1T'-TaTe2 (C2/m): calculated and measured properties

Density
- calculated, r2SCAN+rVV10: 9.04 g/cm³
- calculated, DFT-r2SCAN: 8.47 g/cm³
- calculated, DFT-PBEsol: 9.533 g/cm³
- calculated, r2SCAN+D4: 8.92 g/cm³
- calculated, optB88-vdW: 8.87 g/cm³
- calculated, DFT-PBE: 8.63 g/cm³
- calculated, optB86b-vdW: 9.17 g/cm³
- calculated, rev-vdW-DF2: 9.15 g/cm³
- calculated, vdW-DF3-opt2: 9.22 g/cm³
- calculated, r2SCAN+D3(BJ): 9.103 g/cm³
- calculated, vdW-DF-cx: 9.41 g/cm³
- calculated, PBE+D3(BJ): 9.572 g/cm³
- measured: 9.4 g/cm³

Volume
- calculated, BEEF-vdW: 27.99 Å³/atom
- calculated, optB86b-vdW: 26.32 Å³/atom
- calculated, r2SCAN+rVV10: 26.7 Å³/atom
- calculated, DFT-PBE: 27.99 Å³/atom
- calculated, vdW-DF3-opt2: 26.18 Å³/atom
- calculated, DFT-r2SCAN: 27.81 Å³/atom
- calculated, PET-OMat-S (machine-learned potential): 28.15 Å³/atom
- calculated, HSE06+D3(BJ): 24.07 Å³/atom
- calculated, DFT (LDA): 25.05 Å³/atom
- calculated, r2SCAN+D3(BJ): 26.52 Å³/atom
- calculated, rVV10: 27.64 Å³/atom
- calculated, r2SCAN+D4: 27.06 Å³/atom
- calculated, DFT-PBEsol: 25.32 Å³/atom
- calculated, vdW-DF-cx: 25.67 Å³/atom
- measured: 26.32 Å³/atom (diffraction)

Band gap
- calculated, rev-vdW-DF2: 0.00 eV
- calculated, r2SCAN+D4: 0.00 eV
- calculated, LDA+SOC: 0.00 eV
- calculated, optB86b-vdW: 0.00 eV
- calculated, MS-PBEl: 0.00 eV
- calculated, vdW-DF3-opt2: 0.00 eV
- calculated, HSE12: 0.00 eV
- calculated, DFT (LDA): 0.00 eV
- calculated, DFT-PBEsol: 0.00 eV
- calculated, optB88-vdW: 0.00 eV
- calculated, DFT-PBE: 0.00 eV
- calculated, rVV10: 0.00 eV
- calculated, DFT-r2SCAN: 0.00 eV
- calculated, PBE+D3(BJ): 0.00 eV
- measured: 0 eV (metallic, no gap)

Plasma energy
- calculated, r2SCAN+rVV10, from the Fermi surface: 2.29 eV
- calculated, r2SCAN+rVV10: 2.29 eV
- calculated, r2SCAN+D4, from the optical spectrum: 2.28 eV
- calculated, r2SCAN, from the Fermi surface: 2.35 eV
- calculated, r2SCAN, from the optical spectrum: 2.37 eV
- calculated, r2SCAN+rVV10, from the optical spectrum: 2.3 eV
- measured: 2.83 eV (in the basal plane, 300 K, ab-plane reflectance)